Simulation summary

Task: estimate the r2SCAN meta-GGA result for CaCu₄O₆Pb in P2₁/m (remark: doubtful: the k-mesh, or the interpolation on it, may be too coarse).
Answer: unit cell dimension a 3.775 Å

Task: estimate the HSE06 hybrid DFT result for CdSe₄Te₂Zn₅ in P31m ((0001) biaxial strain, ε = -1.6%).
Answer: unit cell dimension a 7.121 Å, unit-cell edge length c 6.933 Å, ρ_calc 5.512 g cm⁻³, mean NN distance 2.497 Å, minimum distance from Se to its nearest neighbors 2.440 Å and first-shell Se bond distance (max.) 2.660 Å

Task: estimate the HSE06+D3 result for C₂Cl₄N₃P in Cmcm (at 1.5 gigapascals).
Answer: unit cell dimension a 6.878 Å, b-axis lattice constant 12.61 Å, unit-cell edge length c 8.414 Å, ρ_calc 2.173 g cm⁻³, mean NN distance 1.549 Å and minimum distance from N to its nearest neighbors 1.302 Å

Task: estimate the r2SCAN meta-GGA result for Na4In4As3P in P1.
Answer: unit cell dimension a 5.595 Å, b-axis lattice constant 8.162 Å, unit-cell edge length c 8.470 Å, ρ_calc 4.214 g cm⁻³ and mean NN distance 2.763 Å

Q: What does DFT (PBEsol) give for Fe3CoMnNi in P4mm (+1.6% biaxial strain in the (001) plane)?
A: The unit cell dimension a is 2.848 Å, the unit-cell edge length c is 8.189 Å, the ρ_calc is 8.500 g cm⁻³, the mean NN distance is 2.422 Å, the minimum distance from Mn to its nearest neighbors is 2.405 Å and the first-shell Mn bond distance (max.) is 2.440 Å.

Q: What does r2SCAN meta-GGA give for rock-salt lead(II) sulfide?
A: The unit cell dimension a is 5.975 Å, the ρ_calc is 7.451 g cm⁻³, the mean NN distance is 2.987 Å, the minimum distance from S to its nearest neighbors is 2.987 Å and the first-shell S bond distance (max.) is 2.987 Å.
Measurements on PbS (Fm-3m) find a = 5.936 Å (halite, 298 K) and a density of 7.6 g/cm³ (rock salt, 300 K).

Task: estimate the r2SCAN meta-GGA result for Nb₃O₁₀V in P1 ((001) biaxial strain, ε = -0.8%).
Answer: unit cell dimension a 4.794 Å, b-axis lattice constant 5.472 Å, unit-cell edge length c 6.746 Å, ρ_calc 5.058 g cm⁻³, mean NN distance 1.817 Å and minimum distance from Nb to its nearest neighbors 1.777 Å

Task: estimate the DFT (PBEsol) result for GeNi₇ in P-6m2 ((0001) biaxial strain, ε = +3.6%).
Answer: unit cell dimension a 5.116 Å, unit-cell edge length c 3.931 Å, ρ_calc 9.008 g cm⁻³, mean NN distance 2.455 Å, minimum distance from Ge to its nearest neighbors 2.473 Å and first-shell Ge bond distance (max.) 2.558 Å

Q: What does r²SCAN+D3(BJ) give for Ga₈Se₅Te₃ in P3m1 ((0001) biaxial strain, ε = +3%)?
A: The unit cell dimension a is 3.995 Å, the unit-cell edge length c is 32.19 Å, the ρ_calc is 4.984 g cm⁻³, the mean NN distance is 2.503 Å, the minimum distance from Te to its nearest neighbors is 2.642 Å and the first-shell Te bond distance (max.) is 2.644 Å.

Q: What does HSE06 hybrid DFT give for Ag₂CaS₂ in P-3m1 (at 10 gigapascals)?
A: The unit cell dimension a is 4.047 Å, the unit-cell edge length c is 6.520 Å, the ρ_calc is 5.744 g cm⁻³, the mean NN distance is 2.579 Å, the minimum distance from Ca to its nearest neighbors is 2.749 Å and the first-shell Ca bond distance (max.) is 2.749 Å.

Q: What does DFT (PBEsol) give for CdO (cadmium oxide) in P6₃mc (at 4 gigapascals)?
A: The unit cell dimension a is 3.572 Å, the unit-cell edge length c is 11.41 Å, the ρ_calc is 6.767 g cm⁻³, the mean NN distance is 2.169 Å, the minimum distance from Cd to its nearest neighbors is 2.168 Å and the first-shell Cd bond distance (max.) is 2.185 Å.
As measured, CdO (cubic, Fm-3m) at ambient pressure has a density of 8150 kg/m³ (298 K).

Task: estimate the r²SCAN+rVV10 result for Cl₆GaV₂ in C2/m.
Answer: unit cell dimension a 11.51 Å, b-axis lattice constant 3.630 Å, unit-cell edge length c 10.37 Å, ρ_calc 3.152 g cm⁻³, mean NN distance 2.449 Å and lattice parameter β (conventional cell) 110.8 deg

Task: estimate the r2SCAN meta-GGA result for Ag₂CoCuIn₂ in P3m1.
Answer: unit cell dimension a 4.558 Å, unit-cell edge length c 5.626 Å, ρ_calc 9.316 g cm⁻³ and mean NN distance 2.752 Å

Task: estimate the r2SCAN meta-GGA result for Al₃Hf₂Zn₃ in Pmmm.
Answer: unit cell dimension a 4.022 Å, b-axis lattice constant 4.032 Å, unit-cell edge length c 7.996 Å, ρ_calc 8.119 g cm⁻³ and mean NN distance 2.827 Å

Q: What does r2SCAN meta-GGA give for Ba₂CuO₃ in Immm ((001) biaxial strain, ε = -0.8%)?
A: The unit cell dimension a is 3.766 Å, the b-axis lattice constant is 4.084 Å, the unit-cell edge length c is 13.15 Å, the ρ_calc is 6.341 g cm⁻³, the mean NN distance is 2.200 Å and the minimum distance from Cu to its nearest neighbors is 1.929 Å.

Task: estimate the r2SCAN meta-GGA result for V2Mn3Al in P4/mmm (remark: doubtful).
Answer: unit cell dimension a 3.065 Å, unit-cell edge length c 8.837 Å, ρ_calc 5.874 g cm⁻³ and mean NN distance 2.597 Å

Task: estimate the r2SCAN meta-GGA result for Nb4Co3Ni3Cu2 in Pm (+0.8% biaxial strain in the (001) plane).
Answer: unit cell dimension a 4.817 Å, b-axis lattice constant 7.736 Å, unit-cell edge length c 4.790 Å, ρ_calc 9.148 g cm⁻³, mean NN distance 2.488 Å and minimum distance from Nb to its nearest neighbors 2.722 Å

Q: What does DFT (PBEsol) give for Ag₃F₇Mn in Cm?
A: The unit cell dimension a is 8.573 Å, the b-axis lattice constant is 7.096 Å, the unit-cell edge length c is 5.922 Å, the ρ_calc is 5.608 g cm⁻³, the mean NN distance is 1.948 Å and the lattice parameter β (conventional cell) is 122.8 deg.

Q: What does r2SCAN meta-GGA give for As₂MoNi₉ in P4/mmm ((110) biaxial strain, ε = +2.4%)?
A: The unit cell dimension a is 3.565 Å, the unit-cell edge length c is 11.08 Å, the ρ_calc is 9.134 g cm⁻³, the mean NN distance is 2.466 Å, the minimum distance from Ni to its nearest neighbors is 2.466 Å and the first-shell Ni bond distance (max.) is 2.646 Å.

Task: estimate the r2SCAN meta-GGA result for CaPt2AlSn in P4/nmm (-1% uniaxial strain along [110]).
Answer: unit cell dimension a 4.243 Å, unit-cell edge length c 11.28 Å, ρ_calc 9.418 g cm⁻³, mean NN distance 2.723 Å, minimum distance from Ca to its nearest neighbors 3.236 Å and first-shell Ca bond distance (max.) 3.664 Å

Q: What does r2SCAN meta-GGA give for P₂Sc₃Ti in P6₃/mmc (at 6 gigapascals)?
A: The unit cell dimension a is 3.491 Å, the unit-cell edge length c is 21.69 Å, the ρ_calc is 3.550 g cm⁻³, the mean NN distance is 2.627 Å and the mean P-site bond distance (CN = 6) is 2.550 Å.

Task: estimate the r2SCAN meta-GGA result for PtSiZr in Pnma (uniaxial strain ε = +2% along [001]).
Answer: unit cell dimension a 6.602 Å, b-axis lattice constant 3.886 Å, unit-cell edge length c 7.715 Å, ρ_calc 10.55 g cm⁻³, mean NN distance 2.583 Å and minimum distance from Pt to its nearest neighbors 2.494 Å
Experimentally, PtSiZr (Pnma) has a = 6.597, b = 3.902, c = 7.539 Å (quoted from experiment, on the paper's own axes).

Task: estimate the r2SCAN meta-GGA result for HfO₆Sc₂Sr in P4/mmm.
Answer: unit cell dimension a 3.935 Å, unit-cell edge length c 8.129 Å, ρ_calc 5.965 g cm⁻³ and mean NN distance 2.129 Å

Task: estimate the r2SCAN meta-GGA result for La2Cu2O5 in Pbam (+2.4% biaxial strain in the (001) plane).
Answer: unit cell dimension a 5.568 Å, b-axis lattice constant 10.76 Å, unit-cell edge length c 3.834 Å, ρ_calc 7.015 g cm⁻³, mean NN distance 2.047 Å and minimum distance from Cu to its nearest neighbors 1.918 Å
Experimentally, La2Cu2O5 (Pbam) has a = 5.546, b = 10.472, c = 3.88 Å (296 K, diffraction, on the paper's own axes).